Al5PtTaTi [Pmm2] | GGA-PBEsol | resistivity at 300 K 27.3 μΩ cm
Pt3Cd2Cu [P-3m1] | GGA-PBEsol | resistivity at 300 K 6.7 μΩ cm
RhPt5 [P4/mmm] | r²SCAN | resistivity at 300 K 13.8 μΩ cm
YCu2In [Fm-3m], on the lattice of HfCu2In | GGA-PBEsol | resistivity at 300 K 11.6 μΩ cm
ordered Ti0.25Hf0.25Zr0.5 [Cmmm] | GGA-PBEsol | resistivity at 300 K 42.3 μΩ cm
ordered Hf0.5Zr0.5Ag [P4mm] | r²SCAN | resistivity at 300 K 16.8 μΩ cm
InMg2Sr [F-43m] | GGA-PBEsol | resistivity at 300 K 15.2 μΩ cm
Nb2CuSi2 [Immm] | r²SCAN | resistivity at 300 K 23.6 μΩ cm
ordered W0.5Mo0.5Ru2Cu [Amm2] | GGA-PBEsol | resistivity at 300 K 42.0 μΩ cm
Ti3Zr3Ge2P [P-62m] | r²SCAN (remark: doubtful) | resistivity at 300 K 41.7 μΩ cm
W5Ta [P-3m1] | GGA-PBEsol | resistivity at 300 K 4.1 μΩ cm
Ga3IrSr [I4mm] | GGA-PBEsol | resistivity at 300 K 24.9 μΩ cm
W2V [I4/mmm] | r²SCAN | resistivity at 300 K 4.7 μΩ cm
Ir6Y2B [Fm-3m] | GGA-PBEsol | resistivity at 300 K 8.1 μΩ cm
ZnNiMg [Imma] | GGA-PBEsol | resistivity at 300 K 7.8 μΩ cm
TaZr3C4 [Pm-3m], on the lattice of TaTi3C4 | GGA-PBEsol | resistivity at 300 K 9.5 μΩ cm
CuCa3Sr [Pm-3m] | GGA-PBEsol | resistivity at 300 K 17.4 μΩ cm
Ag2RuZr [I4/mmm] | GGA-PBEsol | resistivity at 300 K 18.9 μΩ cm
AuCuPt2 [I4/mmm] | r²SCAN | resistivity at 300 K 10.0 μΩ cm
delafossite CoPdO2 [R-3m], +2.4% shear, axes [11-20] and [1-100] | GGA-PBEsol | resistivity at 300 K 4.5 μΩ cm [experimental value: unstrained CoPdO2 (R-3m): resistivity 1070 μΩ cm (single crystal, along c, 300 K)]
GeP2 [Pa-3] | r²SCAN | resistivity at 300 K 15.6 μΩ cm
Ti6AuTe2 [P-62m] | r²SCAN | resistivity at 300 K 61.0 μΩ cm
Ca2ZnIn3 [Cm] | GGA-PBEsol | resistivity at 300 K 32.4 μΩ cm
Y3Al [Pm-3m] | GGA-PBEsol | resistivity at 300 K 53.0 μΩ cm